Computed values

ordered HfSe1.25Te0.75 (Pm) / TM / electronic density of states near the Fermi level (within about 0.4 eV) 0.148 states/eV per atom
IrRhNiAl3 (P3m1), Si substituting for Al (next to 3 Ir, 2 Ni and 3 Rh), 1 in 18 / r2SCAN meta-GGA / electronic density of states near the Fermi level (within about 0.4 eV) 0.492 states/eV per atom
Ga2Y4O (I4/mmm), (100) surface plane, 11.2 Å thin film / GGA-PBEsol / specific surface energy 1.2 J/m²
PdTi2ZrSi4 (Pm), substitutional germanium on the silicon site (next to 2 Pd, 2 Si and 4 Ti), Ge doping level: 25% / r2SCAN meta-GGA / a 5.193 Å / b lattice parameter 3.709 Å / lattice parameter c 6.687 Å / avg. dopant–NN distance (8 neighbors) 2.691 Å / volume change per atom 2.902 %
GaNbTa2N (Cmc2_1) / r2SCAN meta-GGA / polycrystalline transverse sound velocity 2.919 km/s / ΘD (elastic) 399.7 K
SrPtZn (P-62m) / r2SCAN+SOC / cell volume per atom 22 Å^3/atom
Sn5S6 (C2/m), (010) surface plane, 11.2 Å thin film / GGA-PBEsol / electron affinity (EA) 4.5 eV
Ge3SiC (Cm), (010) surface plane, 7.3 Å thin film / GGA-PBEsol / IP 4.8 eV
HgCdTl4Si2Te8 (P-42m) / optPBE-vdW / hole effective mass (harmonic mean over directions) 0.652 m0
Sc4NiCu3 (P4/mmm) / HISS / calculated bandgap 0.0 eV
HgFeO (C2/m), (100) surface plane, 4.3 Å thin film / MGGAC / total magnetic moment per atom 1.3 μ_B/atom
Ir3RuSc4 (I4/mmm) / HSE06 hybrid DFT / electronic density of states near the Fermi level (within about 0.4 eV) 0.249 states/eV per atom
CaMg4Ag2 (P42/mnm) / r2SCAN meta-GGA / electronic density of states near the Fermi level (within about 0.4 eV) 0.380 states/eV per atom
CoAuCu4Sn6 (C2/m) / SevenNet-0 (machine-learned potential) / Voigt–Reuss–Hill shear modulus 20.91 GPa / VRH-averaged elastic modulus E 57.94 GPa / polycrystalline Poisson's ratio ν (Hill average) 0.385 / longitudinal acoustic velocity (polycrystalline average) 3.614 km/s / polycrystalline transverse sound velocity 1.561 km/s / ΘD (elastic) 194.4 K
PdIr8 (I4/mmm), (001) surface plane, 7.7 Å thin film / GGA-PBEsol / specific surface energy 3.1 J/m²
Co2Mn (Cmcm), (001) surface plane, 7.8 Å thin film / PET-OMat-S (machine-learned potential) / specific surface energy 2.4 J/m²
BaPt2GeBi (P2_1/m), (100) surface plane, 4.8 Å thin film / r2SCAN meta-GGA / specific surface energy 0.6 J/m²
TeSe2, 2D sheet / HSE06 hybrid DFT / calculated largest spacing between adjacent energy levels near the Fermi level 0.932 eV / calculated highest occupied to lowest unoccupied eigenvalue gap 0.932 eV
wurtzite cadmium(II) telluride (P6_3mc) / PET-OMAD-S (machine-learned potential) / cell volume per atom 34 Å^3/atom [observed: CdTe (F-43m): volume 34.01 Å³/atom (diffraction)]
Fe2NbBa3O9 (P-3m1) / CHGNet 0.3.0 (machine-learned potential) / single-crystal elastic constant C44 44.96 GPa / polycrystalline Poisson's ratio ν (Hill average) 0.314
In2Pd4ZrHf (P-6m2) / HISS / electronic density of states near the Fermi level (within about 0.4 eV) 0.439 states/eV per atom
Al12AgCu (C2/m) / GGA-PBEsol / cell volume per atom 16 Å^3/atom
Ta4NbMo3 (Pmmm) / r2SCAN+SOC / electronic density of states near the Fermi level (within about 0.4 eV) 0.907 states/eV per atom
IrAsTe (P2_1/c), neutral iridium self-interstitial, relative to the pure elements, supercell of 24 atoms / optB88-vdW (remark: doubtful: it includes the strain energy of another functional's geometry) / energy of formation 4.0 eV